{"compound": "Au2S3", "space_group": "Fdd2", "method": "DFT-PBE", "volume [Å³/atom]": 22}
{"compound": "ZrMoN2", "space_group": "P3m1", "method": "DFT-PBEsol", "formation energy [eV/atom]": -1.0}
{"compound": "PdPtGeSi", "space_group": "Pm", "system": "on the lattice of PdNiGeSi", "method": "DFT-PBEsol", "density of states within about 0.2 eV of the Fermi level [states/eV per atom]": 0.257}
{"compound": "IrCo3Si4", "space_group": "R3", "method": "DFT (LDA)", "remark": "doubtful: it includes the strain energy of another functional's geometry", "formation energy [eV/atom]": -0.7}
{"compound": "Ag3Sb", "space_group": "Pmm2", "method": "DFT-r2SCAN", "volume [Å³/atom]": 20, "measured": "volume = 18.69 Å³/atom (diffraction)"}
{"compound": "Co4Al3Fe", "space_group": "P4/mmm", "system": "+2% biaxial strain in the (100) plane", "method": "EAM (force field)", "energy relative to the unstrained cell [meV/atom]": 3.445, "mean in-plane stress, positive in tension [GPa]": 2.178}
{"compound": "CuBiTe2", "space_group": "R3m", "method": "AM05", "volume [Å³/atom]": 33}
{"compound": "Ta2CrMoP4", "space_group": "Pm", "method": "PET-OMat-S (machine-learned potential)", "lowest optical phonon at the zone centre (negative if imaginary) [cm⁻¹]": 105.9}
{"compound": "GeSi7", "space_group": "P-4m2", "system": "-1% biaxial strain in the (001) plane", "method": "GFN1-xTB (tight binding)", "remark": "doubtful: the gap is so narrow that the bands may be inverted", "hole mass (harmonic mean over directions) [m_e]": 0.280}
{"compound": "TiMn2", "space_group": "P63/mmc", "system": "-1.5% biaxial strain in the (0001) plane", "method": "DFT-PBEsol", "computed band gap [eV]": 0.0}
{"compound": "GeZn5O6", "space_group": "P3m1", "method": "MACE-MPA-0 (machine-learned potential)", "volume [Å³/atom]": 13}
{"compound": "YScInN3", "space_group": "Pm", "method": "DFT-PBE", "mean electron effective mass [m_e]": 0.47}
{"compound": "LaScS3", "space_group": "Pnma", "system": "-2.25% biaxial strain in the (010) plane, other dimensions held", "method": "DFT-PBEsol", "hole mass (harmonic mean over directions) [m_e]": 0.440, "energy relative to the unstrained cell [meV/atom]": 14.14, "mean in-plane stress, positive in tension [GPa]": -4.666}
{"compound": "TaCoAl2", "space_group": "Fmmm", "method": "DFT-PBEsol", "formation energy [eV/atom]": -0.1}
{"compound": "HfRe2", "space_group": "P63/mmc", "system": "+0.75% biaxial strain in the (0001) plane", "method": "DFT-PBEsol", "density of states within about 0.4 eV of the Fermi level [states/eV per atom]": 0.864, "energy relative to the unstrained cell [meV/atom]": 2.523, "mean in-plane stress, positive in tension [GPa]": 3.185}
{"compound": "Ta2O5", "space_group": "Pmmn", "system": "-1.5% biaxial strain in the (001) plane", "method": "CHGNet 0.3.0 (machine-learned potential)", "volume [Å³/atom]": 14, "measured": "unstrained Ta2O5 (Pmmm): volume = 12.73 Å³/atom (diffraction)"}
{"compound": "Al2SeS", "space_group": "P-6m2", "system": "+0.8% biaxial strain in the (0001) plane", "method": "r²SCAN+D4", "energy relative to the unstrained cell [meV/atom]": 1.207, "mean in-plane stress, positive in tension [GPa]": 1.042}
{"compound": "Ga2NP", "space_group": "P3m1", "system": "-1.5% biaxial strain in the (0001) plane", "method": "PET-OMat-S (machine-learned potential)", "volume [Å³/atom]": 16}
{"compound": "SnGeO4", "space_group": "Cmmm", "method": "DFT-r2SCAN", "volume [Å³/atom]": 11}
{"compound": "Na2InGa", "space_group": "F-43m", "method": "SevenNet-l3i5 (machine-learned potential)", "shear modulus (Hill average) [GPa]": 4.94, "Young's modulus (Hill average) [GPa]": 13.75, "elastic constant C11 [GPa]": 24.89, "elastic constant C12 [GPa]": 19.60, "elastic constant C44 [GPa]": 7.49, "Poisson's ratio (Hill average)": 0.393}
{"compound": "SnHfS2Te2", "space_group": "Pm", "method": "PBE+D3(BJ)", "density [g/cm³]": 6.328, "mean distance to the nearest neighbour [Å]": 2.657, "lattice constant a [Å]": 6.359, "lattice constant b [Å]": 3.737, "lattice constant c [Å]": 6.810, "β of the conventional cell [°]": 91.27}
{"compound": "HfTaNi6", "space_group": "P-6m2", "system": "+2% biaxial strain in the (11-20) plane", "method": "PW91", "computed band gap [eV]": 0.0}
{"compound": "YAP (YAlO3)", "method": "optB88-vdW", "energy relative to the R-3c structure [meV/atom]": -27.82}
{"compound": "CdZnSSe", "space_group": "P3m1", "method": "MACE-MPA-0+D3(BJ) (machine-learned potential)", "volume [Å³/atom]": 24}